Simulation summary

According to r2SCAN+D3(BJ), Cd3 S2 Se1 (Imm2, orthorhombic) has a computed minimum vertical band gap of 1.305 eV. At the non-SCC DFTB+LJ (tight binding) level, the (11-20) facet of C7 Si1 (P3m1, trigonal) (4.0 Å film) shows a computed minimum vertical band gap of 0.726 eV. At the DFT (PBEsol) level, the (100) facet of As1 Ga3 P2 (Imm2, orthorhombic) (7.8 Å film) shows a computed minimum vertical band gap of 1.260 eV. At the HSE06@PBE level, lithium hafnate (Li₂HfO₃) (C2/c, monoclinic) shows a computed minimum vertical band gap of 6.331 eV. According to HSE06@PBE, Ag1 P1 S3 (C2/m, monoclinic) has a computed minimum vertical band gap of 2.877 eV. At the non-SCC DFTB+LJ (tight binding) level, a 2D sheet of 3R-molybdenum disulfide (4 layers) shows a computed minimum vertical band gap of 2.191 eV. At the HSE06@PBE level, a 2D sheet of antimony trisulfide (Sb₂S₃) (Pnma, orthorhombic) (3 layers) shows a computed minimum vertical band gap of 1.916 eV. Experiment gives bulk Sb2S3 (Pnma) a smallest direct gap of 1.72 eV (single crystal, optical absorption). At the HSE06@PBE level, a 2D sheet of Bi1 Sb1 Te3 (P2/m, monoclinic) (1 layer) shows a computed minimum vertical band gap of 1.401 eV. According to DFT (PBEsol), the (11-20) facet of Cu2 In1 O4 Sc1 (P-3m1, trigonal) (4.9 Å film) has a computed minimum vertical band gap of 0.587 eV. At the r2SCAN meta-GGA level, the (10-10) surface of Ga3AlIn2N6 (P31m) (9.9 Å film) shows a computed minimum vertical band gap of 1.589 eV. According to DFT-LDA, the (11-20) facet of Al4 As1 P2 Sb1 (R3m, rhombohedral) (4.1 Å film) has a computed minimum vertical band gap of 1.951 eV. According to PBE0@PBE, a 2D sheet of S1 Se1 Zr1 (P-3m1, trigonal) (2 layers) has a computed minimum vertical band gap of 3.000 eV. According to HSE06 hybrid DFT, a 2D sheet of trigonal antimony triiodide (3 layers) has a computed minimum vertical band gap of 2.629 eV. Measurements on bulk SbI3 (R-3) find a band gap of 2.3 eV. According to DFT (PBE), the (100) facet of In1 N2 Sc1 (C2/m, monoclinic) (20.6 Å film) has a computed minimum vertical band gap of 1.999 eV. According to HSE06@PBE, the (11-20) facet of Pb2 Se1 Te1 (R-3m, rhombohedral) (9.0 Å film) has a computed minimum vertical band gap of 1.506 eV. In the lab, bulk PbSe0.5Te0.5 (alloy, Fm-3m) shows a band gap of 0.3 eV (300 K, optical gap). At the PBE+D4 level, Al2 As1 In1 Sb2 (Cm, monoclinic) shows a computed minimum vertical band gap of 0.527 eV. At the DFT (PBEsol) level, the (010) facet of Si1 Sn1 (Cm, monoclinic) (8.4 Å film, hydrogen-capped) shows a computed minimum vertical band gap of 0.923 eV. At the non-SCC DFTB+LJ (tight binding) level, 4H diamond (carbon) (P6₃/mmc, hexagonal) shows a computed minimum vertical band gap of 7.480 eV. As measured, C (diamond, Fd-3m) has a smallest direct gap of 7.4 eV (single crystal, 300 K, type IIa, optical). At the PW91 level, the (100) facet of Pb5 Se3 Te2 (C2/m, monoclinic) (6.5 Å film) shows a computed minimum vertical band gap of 0.577 eV. At the WC level, the (11-20) facet of Al2 As2 In3 P3 (R3m, rhombohedral) (8.3 Å film) shows a computed minimum vertical band gap of 1.490 eV. According to DFT (PBEsol), Sb2 Sn1 Te4 (R-3m, rhombohedral) (remark: doubtful: the gap is so narrow that the bands may be crossed or inverted) has a computed minimum vertical band gap of 0.029 eV. At the DFT (PBE) level, the (11-20) surface of ZnSiN2 (R3m) (9.2 Å film) shows a computed minimum vertical band gap of 1.130 eV. According to HSE06 hybrid DFT, the (100) facet of Ge1 Sc2 Te4 (I-4m2, tetragonal) (8.9 Å film) has a computed minimum vertical band gap of 1.172 eV. According to DFT (PBEsol), the (010) surface of Ga4Al2Sb3As3 (Cm) (6.3 Å film) (remark: doubtful: the gap is so narrow that the bands may be crossed or inverted) has a computed minimum vertical band gap of 0.286 eV.